First-principles data

InGaS2 in R3m, sheet, 1 layer / PBE+D3(BJ) / theoretical band gap 1.91 eV
Al6As5P in P31m, (10-10) surface, 12.0 Å film / HSE / theoretical band gap 2.27 eV
tetragonal ordered Sn0.25Si0.25Ge0.5(110) in I-42d, tetragonal, H-terminated 8.3 Å slab / HSE06@PBE / theoretical band gap 1.58 eV
NaCl-type barium sulfide / GW (G0W0 from PBE) / theoretical band gap 3.41 eV [observed: band gap = 3.81 eV (NaCl structure, 2 K, indirect, X-Gamma)]
calcium fluoride, (010) slab, about 8 Å thick, with hydrogen in place of the outermost fluorine / PBE0@PBE / theoretical band gap 5.46 eV
In2BPSb2 in P3m1, (11-20) surface, 8.4 Å film / GGA-PBE / theoretical band gap 0.31 eV
orthorhombic GaAl5Sb5As in Pmm2, orthorhombic / HSE06@PBE / theoretical band gap 1.30 eV
Pt2Pd3 in C2/m / GGA-PBE / theoretical band gap 0.00 eV
alpha-PbO2-type tin dioxide(100), t_film = 4.7 Å / r²SCAN / theoretical band gap 1.85 eV [observed: SnO2 (Pbcn): band gap = 3.79 eV (film, (100) face, optical transmittance)]
orthorhombic PtPdSi2(100) in Pmn2_1, orthorhombic, t_film = 3.5 Å / GGA-PBE / theoretical band gap 0.00 eV
cadmium selenide, (110) slab, film thickness ~13 Å / GGA-PBE / theoretical band gap 1.11 eV
orthorhombic ordered Sn0.5Ge0.5O2(010) in Cmmm, orthorhombic, t_film = 13.1 Å / HSE06@PBE / theoretical band gap 2.52 eV